{"formula": "cubic ZrO2", "sg": "Fm-3m", "case": "at 6 GPa", "lab value": "ZrO2 (monoclinic, P21/c) at ambient pressure: smallest direct gap 5.3 eV (electron energy loss spectroscopy)", "xc": "r²SCAN", "calculated minimum direct energy gap [eV]": 4.355}
{"formula": "SrFe2GeO6", "sg": "P4/mmm", "case": "at 2 GPa", "xc": "WC", "calculated energy gap [eV]": 0.00}
{"formula": "SrTiO3", "sg": "R3m", "case": "(11-20) biaxial strain, ε = +1.5%", "lab value": "unstrained SrTiO3 (cubic perovskite, Pm-3m): smallest direct gap 3.75 eV (Γ-Γ)", "xc": "r²SCANh", "remark": "doubtful: the cells may differ in a second way, such as a distortion that only some of them made, so their differences needn't come from the stated change", "calculated minimum direct energy gap [eV]": 3.966}
{"formula": "Na2CO3", "sg": "C2/m", "case": "(001) biaxial strain, ε = -2.4%", "xc": "PBE0@PBE", "calculated minimum direct energy gap [eV]": 6.538}
{"formula": "InBN2", "sg": "P-6m2", "xc": "r²SCAN+rVV10", "volume per atom [Å3/atom]": 14.1}
{"formula": "ScGa2N3", "sg": "Imm2", "xc": "MACE-MPA-0+D3(BJ) (machine-learned potential)", "B_0 [GPa]": 158}
{"formula": "MnTe", "sg": "P63/mmc", "xc": "PW91", "net magnetization [μB/atom]": 0.00}
{"formula": "pyrite-type HAlO2", "case": "uniaxial strain ε = +2.4% along [001]", "xc": "GGA-PBEsol", "hole eff. mass (directional harmonic avg.) [m_e]": 1.063, "ΔE vs. the undeformed cell [meV per atom]": 4.555, "axial stress under uniaxial loading (tensile positive) [GPa]": 8.840}
{"formula": "ordered Si0.5Ge0.25Sn0.25", "sg": "P-4m2", "case": "uniaxial strain ε = +0.8% along [110]", "xc": "GFN1-xTB (tight binding)", "ΔE vs. the undeformed cell [meV per atom]": 0.290, "axial stress under uniaxial loading (tensile positive) [GPa]": 0.508}
{"formula": "NaFeO2", "sg": "C2/m", "xc": "GGA-PBE", "min. O–1NN distance [Å]": 2.043, "first-shell O bond distance (max.) [Å]": 2.108}
{"formula": "Ba2CuTeO6", "sg": "I4/mmm", "case": "+2% biaxial strain in the (110) plane", "lab value": "unstrained Ba2CuTeO6 (I4/m): volume 13.50 Å³/atom (diffraction)", "xc": "GGA-PBEsol", "volume per atom [Å3/atom]": 13.6}
{"formula": "alpha-SnO", "xc": "r²SCAN+D3(BJ)", "wavenumber of the lowest-lying optical phonon at the Brillouin zone centre (negative if imaginary) [cm⁻¹]": 116.8}
{"formula": "VSnS4", "sg": "P2/m", "xc": "HSEsol", "largest on-site spin moment [Bohr magnetons]": 1.130}
{"formula": "BP", "sg": "R3m", "lab value": "BP (sphalerite, F-43m): density 2.97 g/cm³ (theoretical (X-ray) density)", "xc": "rev-vdW-DF2", "density [g/cm^3]": 2.176, "avg. NN distance r_NN [Å]": 1.854, "unit-cell parameter a [Å]": 3.210, "c-axis length [Å]": 10.72, "average P-site bond length (3 nearest neighbors) [Å]": 1.854}
{"formula": "ordered Ge0.5Si0.5O2", "sg": "I41/amd", "xc": "HSE", "calculated minimum direct energy gap [eV]": 4.088}
{"formula": "CoPtNi2Si4", "sg": "Pm", "xc": "GFN1-xTB (tight binding)", "remark": "doubtful: it relaxed to a cell whose proportions differ from the given one's by over 8%", "volume per atom [Å3/atom]": 14.0}